{"compound": "Mn3NiN", "space_group": "P-4m2", "system": "+1.2% biaxial strain in the (001) plane", "method": "DFT-PBEsol", "density of states within about 0.4 eV of the Fermi level [states/eV per atom]": 0.896, "largest spin moment on one atom [μB]": 2.609, "energy relative to the unstrained cell [meV/atom]": 3.191, "mean in-plane stress, positive in tension [GPa]": 4.253}
{"compound": "CuMnSb", "space_group": "I-4m2, #119", "method": "BLYP", "density of states within about 0.4 eV of the Fermi level [states/eV per atom]": 0.374, "largest spin moment on one atom [μB]": 3.871, "measured": "CuMnSb (cubic half-Heusler, F-43m): ordered moment = 3.9 μB (for Mn)"}
{"compound": "Hf3Nb5N8", "space_group": "Fmm2, #42", "system": "+3% biaxial strain in the (001) plane", "method": "WC", "remark": "doubtful: the average over energy may be far from the value at the Fermi level itself, and can even change the other way", "density of states within about 0.4 eV of the Fermi level [states/eV per atom]": 0.337}
{"compound": "Nb3Ti2Si3", "space_group": "P63/mcm, #193", "system": "on the lattice of Zr3Ti2Si3", "method": "r2SCAN+rVV10", "density of states within about 0.4 eV of the Fermi level [states/eV per atom]": 0.900}
{"compound": "Zr3VN4", "space_group": "Pm-3m, #221", "method": "PW91", "density of states within about 0.4 eV of the Fermi level [states/eV per atom]": 0.281, "largest spin moment on one atom [μB]": 1.847}
{"compound": "Ir2Al9", "space_group": "P21/c, #14", "system": "-1.2% uniaxial strain along [001]", "method": "DFT (LDA)", "density of states within about 0.4 eV of the Fermi level [states/eV per atom]": 0.223}
{"compound": "TiTaNbC3", "space_group": "P3m1", "method": "DFT-PBEsol", "density of states within about 0.4 eV of the Fermi level [states/eV per atom]": 0.317}
{"compound": "VReS2Se2", "space_group": "P3m1", "method": "PBE+D3(BJ)", "density of states within about 0.4 eV of the Fermi level [states/eV per atom]": 0.687, "spin polarisation near the Fermi level [%]": -6.86, "largest spin moment on one atom [μB]": 0.464}
{"compound": "Ta5HfN6", "space_group": "P-62m, #189", "method": "rSCAN", "density of states within about 0.4 eV of the Fermi level [states/eV per atom]": 0.131}
{"compound": "Sr3ZrRuO7", "space_group": "I4mm, #107", "method": "DFT-PBEsol", "density of states within about 0.4 eV of the Fermi level [states/eV per atom]": 0.274, "spin polarisation near the Fermi level [%]": -23.00, "largest spin moment on one atom [μB]": 1.029}
{"compound": "AgFeMnO4", "space_group": "Imma", "method": "WC", "remark": "not the ground state", "density of states within about 0.4 eV of the Fermi level [states/eV per atom]": 0.536, "spin polarisation near the Fermi level [%]": -13.61, "largest spin moment on one atom [μB]": 3.489}
{"compound": "CoPdNi2Si8", "space_group": "Cm, #8", "system": "+1.6% biaxial strain in the (010) plane", "method": "DFT (LDA)", "density of states within about 0.4 eV of the Fermi level [states/eV per atom]": 0.244}
{"compound": "Ir5Co3Al8", "space_group": "Amm2, #38", "method": "DFT-PBE", "density of states within about 0.4 eV of the Fermi level [states/eV per atom]": 0.297}
{"compound": "WMoAl10", "space_group": "P312, #149", "system": "+2.25% shear strain between [11-20] and [1-100]", "method": "DFT-PBEsol", "density of states within about 0.4 eV of the Fermi level [states/eV per atom]": 0.192, "shear stress [GPa]": 2.040}
{"compound": "Al3B5P8", "space_group": "P3m1", "method": "DFT-r2SCAN", "density of states within about 0.4 eV of the Fermi level [states/eV per atom]": 0.190}
{"compound": "Hf2Se3Te", "space_group": "P3m1, #156", "system": "P3m1 order with 25% unlike pairs", "method": "r2SCAN+rVV10", "density of states within about 0.4 eV of the Fermi level [states/eV per atom]": 0.143}
{"compound": "LaFeS3", "space_group": "R3m, #160", "system": "at 3 GPa", "method": "DFT-PBE", "density of states within about 0.4 eV of the Fermi level [states/eV per atom]": 0.632, "largest spin moment on one atom [μB]": 2.326}
{"compound": "Ba2LuAg3O6", "space_group": "P4/mmm, #123", "method": "DFT-PBEsol", "remark": "doubtful", "density of states within about 0.4 eV of the Fermi level [states/eV per atom]": 0.114}
{"compound": "Ta2Nb2V3N7", "space_group": "C2/m", "system": "+1.2% biaxial strain in the (001) plane", "method": "DFT-r2SCAN", "density of states within about 0.4 eV of the Fermi level [states/eV per atom]": 0.537, "energy relative to the unstrained cell [meV/atom]": 3.217, "mean in-plane stress, positive in tension [GPa]": 4.309}
{"compound": "NbW3S8", "space_group": "Pmm2, #25", "system": "on the lattice of NbW3Se8", "method": "DFT-r2SCAN", "density of states within about 0.4 eV of the Fermi level [states/eV per atom]": 0.240}
{"compound": "Cu2Cd", "space_group": "P63/mmc, #194", "system": "-1% uniaxial strain along [11-20]", "method": "DFT-PBEsol", "density of states within about 0.4 eV of the Fermi level [states/eV per atom]": 0.347, "energy relative to the unstrained cell [meV/atom]": 0.513, "uniaxial stress, positive in tension [GPa]": -0.949}
{"compound": "Hf3Si5C4Ge4", "space_group": "P3m1, #156", "system": "at 5 GPa", "method": "LAK", "density of states within about 0.4 eV of the Fermi level [states/eV per atom]": 0.184}
{"compound": "In2Ga4N3As3", "space_group": "P3m1, #156", "method": "DFT-PBE", "density of states within about 0.4 eV of the Fermi level [states/eV per atom]": 0.303}
{"compound": "La2ScIn9", "space_group": "P-3m1, #164", "system": "+3% biaxial strain in the (0001) plane, other dimensions held", "method": "DFT-PBEsol", "density of states within about 0.4 eV of the Fermi level [states/eV per atom]": 0.521, "mean in-plane stress, positive in tension [GPa]": 3.564}
{"compound": "TaNbW2S8", "space_group": "P1, #1", "system": "-2% biaxial strain in the (100) plane", "method": "r2SCAN+D3(BJ)", "remark": "doubtful: the average over energy may be far from the value at the Fermi level itself, and can even change the other way", "density of states within about 0.4 eV of the Fermi level [states/eV per atom]": 0.392}
{"compound": "V2AgO4", "space_group": "I41/amd, #141", "system": "spins ferromagnetic", "method": "DFT-r2SCAN", "density of states within about 0.4 eV of the Fermi level [states/eV per atom]": 0.514, "spin polarisation near the Fermi level [%]": 99.98, "largest spin moment on one atom [μB]": 1.540}
{"compound": "WMo3STe7", "space_group": "Pm", "system": "+2.25% shear strain between [010] and [001]", "method": "DFT (LDA)", "density of states within about 0.4 eV of the Fermi level [states/eV per atom]": 0.347}
{"compound": "Cd6SSe3Te2", "space_group": "P3m1, #156", "method": "DFT-PBE", "density of states within about 0.4 eV of the Fermi level [states/eV per atom]": 0.189}
{"compound": "NbSi6C7", "space_group": "R3m, #160", "system": "+2% biaxial strain in the (0001) plane", "method": "GFN1-xTB (tight binding)", "density of states within about 0.4 eV of the Fermi level [states/eV per atom]": 0.239}
{"compound": "TaW3Mo2N6", "space_group": "P3m1, #156", "system": "+1.6% biaxial strain in the (0001) plane", "method": "DFT (LDA)", "density of states within about 0.4 eV of the Fermi level [states/eV per atom]": 0.521}
{"compound": "SnZnO2", "space_group": "P4mm, #99", "method": "PBE+D3(BJ)", "density of states within about 0.4 eV of the Fermi level [states/eV per atom]": 0.121}
{"compound": "pyrite palladium diselenide", "method": "DFT-PBEsol", "density of states within about 0.4 eV of the Fermi level [states/eV per atom]": 0.552}